Calculated properties

formula	space group	case	method	remark	result	experimental value
C7H9NO2S	No. 1	P = 1 GPa	rVV10	doubtful: the cell isn't fully relaxed	calculated direct band gap 3.864 eV	-
K2CaPbI6	No. 225	-	DSH	-	calculated direct band gap 4.795 eV; median optical transition energy E_med 7.550 eV	-
LiAgC2	No. 187	+3% (0001) biaxial strain, out-of-plane dimension fixed	HSE	-	calculated direct band gap 3.526 eV; reciprocal of the direction-averaged inverse hole effective mass 1.335 m₀; total energy per atom referenced to zero strain 4.124 meV per atom; mean in-plane normal stress in the tension-positive convention 1.359 GPa	-
huanzalaite (MgWO4)	-	+1.5% strain along the [100] axis, no transverse cell relaxation	PBE0@PBE	-	calculated direct band gap 5.939 eV	MgWO4 (P2/c): optical gap 4.17 eV (at an unstated temperature, by ultraviolet–visible spectroscopy, on a sample made by solid-state reaction)
Ca5MgTe5S	No. 8	+0.75% isotropic strain within the (100) plane	HSE12	-	calculated direct band gap 3.119 eV	-
CdPb4S4Se	R3m	on the lattice of MgPb4S4Se	HSE	-	calculated direct band gap 0.979 eV	-
Ca2AuO2Cl	No. 166	+2% isotropic strain within the (0001) plane	HSE	-	calculated direct band gap 4.116 eV; total energy per atom referenced to zero strain 5.925 meV per atom; mean in-plane normal stress in the tension-positive convention 2.430 GPa	-
BaHSeBr	No. 186	-	N12	-	calculated direct band gap 3.455 eV	-
ordered Cd0.5Zn0.5S0.5Se0.5	No. 186	-1% isotropic strain within the (10-10) plane	HSE	-	calculated direct band gap 2.264 eV; total energy per atom referenced to zero strain 1.787 meV per atom; mean in-plane normal stress in the tension-positive convention -0.982 GPa	Cd0.5Zn0.5S0.5Se0.5 (wurtzite, P63mc): band gap 2.43 eV (film, 300 K, optical transmission)
Na2AgTlF6	No. 146	-	B3LYP	-	calculated direct band gap 3.164 eV	-
InAl5AsSb5	No. 156	-	TPSS	doubtful: the gap is so narrow that the bands may be crossed or inverted	calculated direct band gap 0.113 eV	-
ordered AgAlS1.5Te0.5	No. 5	-	evGW0@r²SCAN	-	calculated direct band gap 2.916 eV	-
Sb2Se2Te	R3m	-	HSE	-	calculated direct band gap 0.612 eV	-
ordered Ga0.5Al0.5P0.625As0.375	No. 25	P = 8 GPa	mBJ	-	calculated direct band gap 2.100 eV	-
Sr3ZnO4	Amm2	-	GW (G₀W₀@r²SCAN)	-	calculated direct band gap 3.470 eV; median optical transition energy E_med 9.496 eV	-
LiZn2GaS4	No. 121	-2.4% (100) biaxial strain, out-of-plane dimension fixed	B1WC	-	calculated direct band gap 3.747 eV	-